Calculated properties

Crystal, Space group, System, Theory, Result, experimental value
monoclinic Ag2ZnSiO4, Pc, "(001) biaxial strain, ε = -3%", PET-MAD-S 1.6 (machine-learned potential), cell volume per atom 13 Å³ per atom, unstrained Ag2ZnSiO4 (Pc): volume 12.98 Å³/atom (diffraction)
trigonal Al6PAs5, P3m1, -, PBEsol, cell volume per atom 22 Å³ per atom, -
cubic Ni-Cu-Al compound Ni2CuAl, Fm-3m, -, EAM (force field), cell volume per atom 13 Å³ per atom, -
Y6WO12, R-3, +3% biaxial strain in the (11-20) plane, HSE06, calculated Eg^dir 4.698 eV, -
cubic Sc-Cu-In compound ScCuIn, F-43m, with the lattice vectors of ScZnIn, r2SCAN, mean distance to the closest neighbouring atom 2.747 Å; mean bond length between the Cu site and its 8 nearest neighbours 2.747 Å, -
LaCo2Si2, Fmmm, -, PBEsol+DMFT, largest long-lived d-shell local moment in the paramagnetic state 0.192 Bohr magnetons; maximum short-time (τ = 0) d-shell moment 1.396 Bohr magnetons; quasi-particle mass in units of the bare band mass 1.279, -
tetragonal BaZnGeSi2, I-4m2, -, r2SCAN+SOC, cell volume per atom 21 Å³ per atom, -
tetragonal Pt2AlGaGe2 (platinum aluminum gallium germanide), P-4m2, -, r2SCAN+SOC, density of states N(E) averaged over approximately EF ± 0.4 eV 0.272 states/eV per atom; enthalpy of mixing ΔH_mix from the F-43m end members PtAlGe and PtGaGe -0.453 meV per atom, -